Simulation summary

formula & symmetry & theory & remark & mean atomic volume [Å^3/atom] & lab value \\
\hline
Hf4S & Pm-3m & r²SCAN+rVV10 & - & 21.5 & - \\
KCN$_{5}$O$_{2}$ & P2$_{1}$/c & PBEsol & - & 14.4 & volume 13.94 Å³/atom (200 K, diffraction) \\
CdAl$_{2}$O$_{4}$ & Imma & r2SCAN & - & 10.6 & - \\
CdRhCo2C & P4/mmm & rSCAN & doubtful & 12.2 & - \\